DFT results

Al4P2AsSb (space group R3m) was studied in DFT (PBEsol) (remark: doubtful: the gap is so narrow that the bands may be inverted), where its electron effective mass m* equals 0.33 m0.

orthorhombic RuB2 was studied in MS-B86bl, where its computed E_g equals 0.00 eV. Experimentally, RuB2 (Pmmn) has a band gap of 0 eV (orthorhombic layered, puckered boron honeycomb, metallic, no gap).

Within BLYP, AgCuSn2 (space group P4/mmm) is found to have a ΔE_f of 0.25 eV atom⁻¹.

Within DFT-LDA, MgRh2Ga (space group Fm-3m) is found to have a density of states within about 0.2 eV of the Fermi energy of 0.285 states/eV per atom and an average band velocity magnitude at E_F of 7.858 10⁵ m/s.

Ni2B (space group C2/m) was studied in SevenNet-0 (machine-learned potential), where its lowest optical-branch frequency at the BZ center (negative for an imaginary mode) equals 149.2 1/cm.

BaYTe2 (space group R-3m) was studied in MS2, where its density of states within about 0.2 eV of the Fermi energy equals 0.450 states/eV per atom and its average band velocity magnitude at E_F equals 5.834 10⁵ m/s.

Within r2SCAN meta-GGA, TaCoRh2 (space group P4/mmm) is found to have a density of states within about 0.2 eV of the Fermi energy of 0.583 states/eV per atom and an average band velocity magnitude at E_F of 4.316 10⁵ m/s.

Ag2WS4 (space group I-42m) (uniaxial strain ε = +2% along [100]) was studied in DD-RSH-CAM, where its computed E_g equals 2.52 eV.

Within r2SCAN meta-GGA, Fr2KInH2F4 (space group I4/mmm) (in the unit cell of Fr2KBiH2F4) (remark: without LO-TO splitting) is found to have a maximum zone-center phonon frequency (no LO-TO splitting) of 1533 1/cm.

AlSCl (space group P3m1) (+0.5% uniaxial strain along [1-100]) was studied in rVV10 (remark: without LO-TO splitting), where its maximum zone-center phonon frequency (no LO-TO splitting) equals 553 1/cm.

PdCuAl2 (space group P4/mmm) was studied in DFT (PBEsol), where its c13 equals 140.5 GPa, its c33 equals 177.9 GPa, its c44 equals 101.8 GPa, its Hill-averaged Poisson ratio equals 0.341, its longitudinal acoustic velocity (polycrystalline average) equals 5.728 km s⁻¹ and its shear sound speed (polycrystalline) equals 2.811 km s⁻¹.

Within DFT-LDA, VPd (space group P4/mmm) is found to have a lowest optical-branch frequency at the BZ center (negative for an imaginary mode) of 173.3 1/cm.